TlCuPSe3 (P21/c): theory against experiment

Volume: lab: 24.70 Å³/atom (175 K, diffraction) | calculated: r2SCAN 25.65 Å³/atom; r²SCAN+rVV10 24.63 Å³/atom